First-principles data

| Compound | Space group | System | Method | Remark | Result | lab value |
|---|---|---|---|---|---|---|
| rock-salt SiC | Fm-3m | - | SCAN | - | atomic volume 8.2 A^3/atom | SiC (R3m): volume 10.35 Å³/atom (diffraction) |
| CuAu-ordered AlGaN2 | - | +3% [001] uniaxial strain | DFT-PBE | - | wavenumber of the lowest-lying optical phonon at the Brillouin zone centre (negative if imaginary) 242.9 cm⁻¹; ⟨ε∞⟩ 5.271; n∞ (orientational average) 2.296; refractive index difference ne − no 0.002 | Al0.5Ga0.5N (alloy, P63mc): electronic permittivity 4.4 (film, in the basal plane, infrared ellipsometry) |
| NbMo3S8 | Pmm2 | +1.5% uniaxial strain along [001] | PBE+D3(BJ) | - | atomic volume 17.7 A^3/atom | - |
| gallium aluminum phosphide (GaAlP2) | R3m | in the unit cell of GaAlAs2 | DFT-PBEsol | without LO-TO splitting | maximum zone-center phonon frequency (no LO-TO splitting) 376 cm⁻¹ | - |
| Sb4CoNi3O12 | P-1 | - | PBE+U | - | magnetization M 0.05 μ_B/atom | - |
| W4CoNi | R-3m | - | DFT-PBEsol | - | enthalpy of formation 0.76 eV per atom | - |
| GeSiO4 | Pmn21 | [001], [100] shear strain component = +3% | CHGNet 0.3.0 (machine-learned potential) | without LO-TO splitting | maximum zone-center phonon frequency (no LO-TO splitting) 849 cm⁻¹ | - |
| spinel In2CdO4 | - | (110) in-plane biaxial strain of -2% | DFT-PBE | - | atomic volume 14.2 A^3/atom | unstrained In2CdO4 (Fd-3m): volume 13.75 Å³/atom (diffraction) |